Calculated properties

fergusonite yttrium orthoniobate by DFT-r2SCAN → formation energy -3.47 eV/atom
Cu<sub>4</sub>In [I4/m] by DFT-r2SCAN → formation energy 0.01 eV/atom
Ga<sub>4</sub>As<sub>3</sub>N [P-43m] by DFT-r2SCAN → formation energy -0.28 eV/atom
LaZnAl [C2/m] by DFT-r2SCAN → formation energy -0.48 eV/atom
Sn<sub>16</sub>O<sub>31</sub>Se [Fmm2] by r²SCANh → formation energy -1.75 eV/atom
Zn8Te7S [F-43m] by r²SCAN+rVV10 → formation energy -0.56 eV/atom
ilmenite cadmium metatitanate [R-3] by r²SCAN+rVV10 → formation energy -2.60 eV/atom [measured: formation enthalpy = -1231 kJ/mol (298 K, Barin's thermochemical tables)]
La<sub>4</sub>Zn<sub>2</sub>N [Fd-3m] by DFT-r2SCAN → formation energy -0.60 eV/atom
zinc diazide [P2<sub>1</sub>/c] by r²SCAN+rVV10 → formation energy 0.35 eV/atom [measured: Zn(N3)2 (phase not stated): formation enthalpy = 50.8 kcal/mol]
Y<sub>2</sub>Cu<sub>3</sub>Si [P2<sub>1</sub>/m] by DFT-r2SCAN → formation energy -0.46 eV/atom
Ba<sub>3</sub>SnO<sub>5</sub> [Amm2] by DFT-r2SCAN → formation energy -2.64 eV/atom
Mn<sub>24</sub>Si<sub>8</sub>O<sub>32</sub>BrF<sub>15</sub> [P1] by r²SCAN+U → formation energy -2.63 eV/atom
fcc neon by rev-vdW-DF2 → formation energy -0.03 eV/atom
K<sub>2</sub>HgTe<sub>2</sub> [Ibam] by r²SCAN+rVV10 → formation energy -0.88 eV/atom
BaCa<sub>2</sub>O<sub>3</sub> [P-3m1] by r²SCAN0 → formation energy -2.97 eV/atom
MgZnSnO<sub>4</sub> [Imma] by DFT-r2SCAN → formation energy -2.14 eV/atom
Hf<sub>4</sub>SiC<sub>2</sub> [Cmcm] by r²SCAN+rVV10 → formation energy -0.92 eV/atom
VSi [Pnma] by DFT-r2SCAN → formation energy -0.45 eV/atom
CaRh<sub>6</sub>Si<sub>3</sub>Sb [P-6m2] by DFT-r2SCAN → formation energy -0.80 eV/atom
FeNi<sub>5</sub>Al<sub>2</sub> [Pbam] by DFT-r2SCAN → formation energy -0.40 eV/atom
Hf<sub>16</sub>H [P3m1], spin-unpolarized by DFT-r2SCAN → formation energy -0.03 eV/atom
Cs2Pd3S4 [Fmmm] by r²SCAN+rVV10 → formation energy -0.90 eV/atom
Mg<sub>7</sub>MoO<sub>4</sub>(O<sub>2</sub>)<sub>6</sub> [P1] by DFT-r2SCAN → formation energy -1.79 eV/atom
ScNi<sub>3</sub>Ga<sub>2</sub> [P-3m1] by DFT-r2SCAN → formation energy -0.51 eV/atom
KDyO2 [R-3m, No. 166] by DFT-r2SCAN → formation energy -3.04 eV/atom
Li<sub>3</sub>Ga<sub>7</sub> [R-3m] by r²SCAN+rVV10 → formation energy -0.24 eV/atom
GaV<sub>3</sub>O<sub>9</sub> [P2<sub>1</sub>/m] by DFT-HSE06 → formation energy -2.08 eV/atom
Lu<sub>6</sub>In<sub>5</sub>RhO<sub>18</sub> [Cm] by r²SCANh → formation energy -2.72 eV/atom
Sr<sub>2</sub>CaP<sub>2</sub> [Pnma] by DFT-r2SCAN → formation energy -1.24 eV/atom
Bi<sub>3</sub>TeSe<sub>3</sub> [P2<sub>1</sub>/m] by r²SCAN+rVV10 → formation energy -0.27 eV/atom
Bi16PdGe16Te47 [P1] by r²SCAN+rVV10 → formation energy -0.17 eV/atom
SrHfP<sub>2</sub> [R-3m] by DFT-r2SCAN → formation energy -1.40 eV/atom